1. Al<sub>2</sub>Cu(0001) surface (space group P-3m1), film thickness 18.7 Å: EAM (force field) γ<sub>surf</sub> 1.01 J/m2
2. AlIn<sub>7</sub>Ga<sub>4</sub>As<sub>12</sub> (space group P1): PBE volume per atom 27.1 A^3/atom
3. Ru<sub>2</sub>Al<sub>3</sub> (space group I4/mmm): PBEsol volume per atom 13.5 A^3/atom
4. CdHgCa2S4 (space group P3m1), P substituting for S (next to 1 Ca and 3 Cd), 25% P: HSEsol calculated widest DOS gap near the Fermi level E<sub>F</sub> 0.496 eV, calculated energy separation between the highest filled and lowest empty states 0.000 eV
5. hcp zirconium(11-20) surface, film thickness 4.8 Å: PBEsol+SOC mean density of states in a window of roughly ±0.4 eV centred on E<sub>F</sub> 1.652 states/eV per atom
6. TiSi2-type RuAl<sub>2</sub>, Si<sub>Al</sub> defect, 25% Si-doped: r2SCAN a-axis lattice constant 4.641 Å, length of lattice vector b 7.965 Å, cell length c 8.750 Å, average distance from the dopant site to its 10 nearest neighbors 2.626 Å, relative change in volume per atom -1.935 %
7. ordered TiSe<sub>0.5</sub>S<sub>0.5</sub> (space group Imm2), Te<sub>Se</sub> defect, 25% Te-doped: r2SCAN a-axis lattice constant 3.381 Å, length of lattice vector b 6.688 Å, cell length c 5.860 Å, average distance from the dopant site to its 6 nearest neighbors 2.656 Å, relative change in volume per atom 3.423 %
8. cristobalite-like germanium diselenide(110) surface (space group I-42d), film thickness 12.2 Å: HSE06@PBE EA 4.35 eV
9. Li<sub>3</sub>PSeS<sub>3</sub> (space group Cm): LDA direction-averaged optical dielectric constant 4.793, n<sub>∞</sub> (orientational average) 2.189
10. NiCu5 (space group P2/m), (001) surface, 12.5 Å film: EAM (force field) γ<sub>surf</sub> 1.46 J/m2
11. BiSbSeTe<sub>2</sub>, V<sub>Te</sub><sup>0</sup> defect (next to 1 Bi and 2 Sb) in a sheet, 20-atom host supercell: PBE calculated widest DOS gap near the Fermi level E<sub>F</sub> 0.391 eV, calculated energy separation between the highest filled and lowest empty states 0.391 eV
12. ordered PtSi<sub>0.25</sub>Ge<sub>0.75</sub> (space group Pm): PBE volume per atom 16.5 A^3/atom
13. Gd<sub>4</sub>TiO<sub>4</sub>Se<sub>4</sub> (space group C2/m): PBEsol (remark: doubtful) a-axis lattice constant 15.72 Å, length of lattice vector b 3.725 Å, cell length c 9.595 Å, conventional-cell β 117.9 degrees [observed: a = 15.79, c = 9.664 Å (295 K, powder XRD, on the paper's own axes)]
14. Ru<sub>3</sub>IrO<sub>8</sub> (space group Cmmm), Bi<sub>Ru</sub> defect (site 2 of 2), substitution level 1/6: PBE mean density of states in a window of roughly ±0.4 eV centred on E<sub>F</sub> 0.612 states/eV per atom
15. Na2MnCl4 (space group Pbam): r2SCAN net spin moment 0.71 μB per atom
16. LiSrSbS<sub>3</sub>(001) surface (space group P2<sub>1</sub>/c), film thickness 12.1 Å: PBE γ<sub>surf</sub> 0.29 J/m2
17. NiAs-type CrTe (space group P63/mmc): PBEsol mean density of states in a window of roughly ±0.4 eV centred on E<sub>F</sub> 0.685 states/eV per atom, degree of spin polarisation around E<sub>F</sub> 32.31 %, maximum local spin moment 3.189 μ_B [observed: ordered moment 2.45 μB (NiAs type, for Cr)]
18. strontium digermanide (space group P-3m1), La<sub>Sr</sub> defect, substitution level 1/9: PBE a-axis lattice constant 4.199 Å, cell length c 5.055 Å, average distance from the dopant site to its 6 nearest neighbors 3.160 Å, relative change in volume per atom -0.982 %
19. CaMnAsBi (space group I-4m2), +3% biaxial strain in the (001) plane, indexed on the ordered cell: HSE06 maximum local spin moment 4.263 μ_B
20. CoNiAl<sub>2</sub>(001) surface (space group P2<sub>1</sub>), film thickness 9.1 Å: r2SCAN ⟨d<sub>NN</sub>⟩ 2.359 Å, film thickness measured between the outermost atomic centers 8.274 Å, minimum nearest-neighbour distance 2.323 Å
21. LiZnP (space group F-43m), (110) surface, 6.1 Å film: r²SCAN+D3(BJ) ionisation energy 4.32 eV
22. Bi2Te2Se, neutral Bi-on-Se antisite in a sheet, 35-atom cell: revPBE work function φ 4.96 eV
23. Ga4Al2P3As3 (space group Cm), neutral Ga vacancy (site 1 of 4), 36-atom cell: PBE average outward displacement of the defect's nearest neighbors -0.197 Å, maximum host-atom displacement 0.226 Å
24. HgIn<sub>2</sub>, slab cut parallel to the (100) plane, roughly 9 angstroms thick: PBEsol a-axis lattice constant 3.420 Å, length of lattice vector b 12.59 Å, ⟨d<sub>NN</sub>⟩ 3.139 Å, thickness excluding van der Waals radii 6.917 Å
25. zinc-blende InP (space group F-43m), (110) surface, 8.4 Å film: PBE0@PBE ionisation energy 5.97 eV [observed: ionisation energy 5.68 eV (single crystal, (110) face, photoelectric threshold)]
26. zirconium nitride chloride (space group R-3m), two-dimensional structure, 2-layer-thick film: HSE06 calculated minimum direct band gap 3.264 eV [observed: bulk ZrNCl (R-3m): smallest direct gap 3.4 eV (at an unstated temperature, by optical absorption)]
27. SnPbZrTiO<sub>6</sub> (space group Pmm2): PBE volume per atom 14.4 A^3/atom
28. ordered Ta<sub>0.5</sub>Nb<sub>0.5</sub>P(010) surface (space group Pc), film thickness 4.7 Å: r2SCAN work function φ 4.63 eV
29. CdZn4S4Se (space group Cm): SCAN calculated widest DOS gap near the Fermi level E<sub>F</sub> 1.108 eV, calculated energy separation between the highest filled and lowest empty states 1.108 eV
30. WIrO4 (space group P21/c), (001) surface, 10.4 Å film: PBE (remark: doubtful) mean density of states in a window of roughly ±0.2 eV centred on E<sub>F</sub> 0.264 states/eV per atom
31. Cs2TiCl4Br2 (space group Imm2): revTPSS calculated electronic band gap 1.75 eV
32. ordered W<sub>0.2</sub>Mo<sub>0.8</sub>(010) surface (space group Fmmm), film thickness 6.7 Å: PBE work function φ 4.90 eV